Simulation summary

PtGe2Te2I2Cl2 in P-3m1 / rev-vdW-DF2 / energy above competing phases: 40 meV/atom
Ni4Mn4Ti7TaO24 in R3 / r²SCAN / volume: 10.5 Å³/atom
Ni$_2$PdPt$_2$ in R$\bar{3}$m / r²SCAN / density: 14.82 g/cm³ / cohesive energy: 5.02 eV/atom / states at Fermi level: 0.422 per eV per atom
cadmium diarsenide in I4$_1$22 / HSEsol / volume: 24.4 Å³/atom
La3Si6N11 in P4bm, (111) surface / r²SCAN / surface energy: 1.74 J/m2
Na$_2$InGaGe$_4$N$_8$ in P1, (010) surface plane / band alignment in G0W0 (on r2SCAN's bands) / ionisation energy by G0W0: 6.18 eV / electron affinity by G0W0: 3.08 eV / margin for making hydrogen at pH 7 by G0W0: 0.95 eV / margin for making oxygen at pH 7 by G0W0: 0.93 eV / limiting margin for splitting neutral water by G0W0 at the most stable face: 0.93 eV
LiInSeS in P$\bar{3}$m1 / r2SCAN+rVV10 / density: 3.97 g/cm³ / cohesive energy: 3.53 eV/atom
Ag2Te3O8 in P-1 / r²SCAN / density: 6.18 g/cm³ / cohesive energy: 3.49 eV/atom
FeGe in Immm / r²SCAN / bulk modulus: 122 GPa [observed: FeGe (cubic B20, P213): bulk modulus 135 GPa (230 K, high-pressure synchrotron powder diffraction)]
NaNb$_6$O$_5$(BO$_3$)$_2$ in P$\bar{3}$m1 / r²SCAN / density: 5.29 g/cm³ / energy above competing phases: 171 meV/atom / cohesive energy: 6.50 eV/atom / states at Fermi level: 0.33 per eV per atom
HfCu$_2$As$_2$ in P$\bar{3}$m1 / r2SCAN+rVV10 / magnetic moment: 0.00 μB/atom
RbTlF4 in Pbcm / r²SCAN / volume: 18.1 Å³/atom
NaCa$_4$AlSn$_3$Te$_4$O$_{24}$ in P312 / r2SCAN+rVV10 / shear modulus: 57 GPa / Young's modulus: 147 GPa
In$_3$Te$_2$ in P$\bar{3}$m1 / r2SCAN+rVV10 / formation energy: -0.30 eV/atom
MgTa2O6 in P-31m / r²SCAN / electronic permittivity by r2SCAN: 4.27
CsTa8B2Te8 in P4/m / r²SCAN / volume: 26.7 Å³/atom
Ag$_{16}$In$_{16}$TeSe$_{16}$S$_{15}$ in P1 / HSEsol / formation energy: -0.53 eV/atom
Mg4In3Al5S16 in P-1, (011) surface / r2SCAN+rVV10 / surface energy: 0.78 J/m2
CaLu2Rh2GeSi2 in Cmcm, (041) surface / r²SCAN / surface energy: 1.37 J/m2
Y$_3$Ni$_2$RhSb$_3$ in Imm2 / r²SCAN / density: 7.19 g/cm³ / energy above competing phases: 26 meV/atom / cohesive energy: 4.87 eV/atom / states at Fermi level: 0.45 per eV per atom
SrLa$_3$Cr$_2$Ru$_2$O$_{12}$ in Pmc2$_1$ / r²SCAN / largest atomic moment: 2.33 μB / magnetisation: 0.15 T / size of the spin polarisation at Fermi level: 100 % / lead of parallel spins over the best other order: -36 meV per magnetic atom
BaSrPt$_2$O$_6$ in Pmmn / r²SCAN / shear modulus: 71 GPa / Young's modulus: 184 GPa
calcium hydroxide in P$\bar{3}$m1 / r²SCAN / formation energy: -2.02 eV/atom [observed: formation enthalpy -985 kJ/mol (trigonal)]
Zr$_3$GeO$_8$ in P$\bar{4}$3m / r²SCAN / magnetic moment: 0.00 μB/atom